Calculated properties

Task: estimate the DFT (r2SCAN) result for monoclinic TaNbO₅ in Pm, #6 (pressure: 1.5 GPa).
Answer: cell length a 3.832 Å, b-axis lattice constant 3.850 Å, unit-cell parameter c 6.780 Å, calculated density 6.107 g/cc, mean nearest-neighbour distance 1.920 Å and smallest first-neighbour distance of tantalum 1.925 Å

Q: What does LDA (VWN) give for AuAgIn in R3m?
A: The DOS within ~0.2 eV of E_F is 0.349 states/eV per atom.

Task: estimate the DFT (PBEsol) result for rock-salt lanthanum arsenide in Fm-3m, #225 (uniaxial [110] strain of +0.5%).
Answer: E_strain 0.182 meV/atom and uniaxial stress (tension positive) 0.433 GPa

Task: estimate the DFT (PBE) result for tetragonal YGaN₂ in P-4m2, #115 (under uniaxial strain of +1.5% in the [001] direction, other dimensions fixed).
Answer: hole effective mass (harmonic mean over directions) 1.518 m0, E_strain 1.595 meV/atom and uniaxial stress (tension positive) 2.409 GPa

Task: estimate the DFT (LDA) result for hexagonal NbMoN₂ in P-6m2, #187.
Answer: DOS within ~0.2 eV of E_F 0.406 states/eV per atom

Q: What does DFT (PBE) give for orthorhombic Pb₃SSe₂ in Immm, #71 (+1.2% (001) biaxial strain)?
A: The cell volume per atom is 29.5 Å³ per atom.

Q: What does SevenNet-l3i5+D3(BJ) (machine-learned potential) give for tetragonal BTO in P4mm, #99?
A: The cell volume per atom is 13.1 Å³ per atom.
When it is measured, the volume is 12.86 Å³/atom (diffraction).

Task: estimate the PBE+D3(BJ) result for trigonal VSn₃S₇Se in P3m1, #156.
Answer: DOS within ~0.4 eV of E_F 0.224 states/eV per atom, spin polarization around the Fermi energy 78.06 % and largest local spin magnetic moment μ_spin 1.208 μB

Q: What does HSE06@PBE give for rhombohedral K₄InTaCl₁₂ in R-3m, #166?
A: The calculated direct band gap is 3.221 eV.

Task: estimate the DFT (PBE) result for In3AlO6 in R3 (-2.4% uniaxial strain along [0001]).
Answer: cell length a 5.414 Å, unit-cell parameter c 13.91 Å, calculated density 6.596 g/cc, mean nearest-neighbour distance 2.012 Å, smallest first-neighbour distance of aluminum 1.934 Å and longest Al–X distance (X = first-shell neighbor) 1.997 Å

Task: estimate the PBE+D3(BJ) result for hexagonal AlB₅N₆ in P-62m, #189 (uniaxial [1-100] strain of -4.5%).
Answer: cell length a 4.393 Å, unit-cell parameter c 6.426 Å, calculated density 2.479 g/cc, mean nearest-neighbour distance 1.454 Å, smallest first-neighbour distance of boron 1.378 Å and longest B–X distance (X = first-shell neighbor) 1.523 Å

Q: What does DFT (PBE) give for orthorhombic sodium disilicate (Na₂Si₂O₅) in Ccc2, #37 ((001) in-plane biaxial strain of +1%, no out-of-plane cell relaxation)?
A: The calculated direct band gap is 4.375 eV.

Task: estimate the hybrid DFT (HSE06) result for cubic silver(I) selenide (Ag₂Se) in Fm-3m, #225.
Answer: calculated band gap E_g 0.00 eV
When Ag2Se (β, orthorhombic, P212121) is measured, the band gap is 0.15 eV (bulk).

Task: estimate the DFT (PBEsol) result for tetragonal Ba₃In₂O₆ in I4/mmm, #139.
Answer: conduction-band effective mass 0.30 m0

Task: estimate the DFT (r2SCAN) result for trigonal Pb₃HfZrTiO₉ in P3m1, #156 (-1% (0001) biaxial strain).
Answer: hole effective mass (harmonic mean over directions) 0.702 m0, E_strain 2.873 meV/atom and mean in-plane normal stress in the tension-positive convention -3.104 GPa

Q: What does PBEsol+U give for cubic GdPtHgAg in F-43m, #216?
A: The magnetic moment per atom is 1.81 Bohr magnetons per atom.

Q: What does DFT (LDA) give for hexagonal WMoS₄ in P-6m2, #187 (remark: doubtful: it includes the strain energy of another functional's geometry)?
A: The E_f is -1.06 eV/atom.

Q: What does SevenNet-0 (machine-learned potential) give for orthorhombic BaPbZr₂O₆ in Pmm2, #25 ((001) in-plane biaxial strain of +3%, no out-of-plane cell relaxation)?
A: The E_strain is 25.39 meV/atom and the mean in-plane normal stress in the tension-positive convention is 8.179 GPa.

Task: estimate the DFT (PBE) result for hexagonal Fe₂GeSi in P-6m2, #187 ((0001) in-plane biaxial strain of +3%, no out-of-plane cell relaxation).
Answer: DOS within ~0.4 eV of E_F 0.864 states/eV per atom, spin polarization around the Fermi energy -55.64 % and largest local spin magnetic moment μ_spin 1.226 μB

Task: estimate the r2SCAN0 result for tetragonal RbMg₂AsS in I-4m2, #119.
Answer: calculated band gap E_g 2.50 eV

Task: estimate the PET-OMAD-S (machine-learned potential) result for CdMgTe2 in P-4m2.
Answer: cell volume per atom 33.8 Å³ per atom

Q: What does DFT (PBE) give for Pb2MgSe2Te in P-3m1 (+2.4% uniaxial strain along [0001], other dimensions held)?
A: The hole effective mass (harmonic mean over directions) is 0.235 m0, the E_strain is 3.565 meV/atom and the uniaxial stress (tension positive) is 1.760 GPa.

Task: estimate the DFT (r2SCAN) result for Zr4O7Te in Pmm2 (remark: doubtful: it includes the strain energy of another functional's geometry).
Answer: E_f -3.25 eV/atom

Task: estimate the PBE0@PBE result for cubic caesium lithium tungstate (CsLiWO₄) in F-43m, #216.
Answer: calculated direct band gap 6.703 eV

Q: What does PET-OMAD-S (machine-learned potential) give for trigonal Ga₂InB₃As₆ in P3m1, #156 (remark: doubtful: it includes the strain energy of another functional's geometry)?
A: The E_f is 0.22 eV/atom.

Task: estimate the LAK result for orthorhombic HfNb₂TiO₈ in Cmm2, #35 (+4.5% (010) biaxial strain) (remark: doubtful: the average over energy may be far from the value at the Fermi level itself, and can even change the other way).
Answer: DOS within ~0.4 eV of E_F 0.287 states/eV per atom

Task: estimate the DFT (PBEsol) result for orthorhombic YGaSb₂ in C222₁, #20.
Answer: E_f -0.65 eV/atom

Task: estimate the DFT (PBE) result for tetragonal LiNd₂AgBi₄ in P-4m2, #115.
Answer: cell volume per atom 28.0 Å³ per atom

Q: What does PBE+U give for rhombohedral Ca₃YCrO₆ in R-3c, #167?
A: The magnetic moment per atom is 0.00 Bohr magnetons per atom.

Task: estimate the BLYP result for tetragonal Ru₄HfTiSi₄ in P4/mmm, #123.
Answer: E_f -0.48 eV/atom

Q: What does DFT (PBEsol) give for Hf2ZrTiO8 in C222 (remark: doubtful)?
A: The hole effective mass (harmonic mean over directions) is 2.071 m0.

Task: estimate the DFT (r2SCAN) result for trigonal Pb₆C₅Ge in P31m, #157.
Answer: DOS within ~0.4 eV of E_F 0.059 states/eV per atom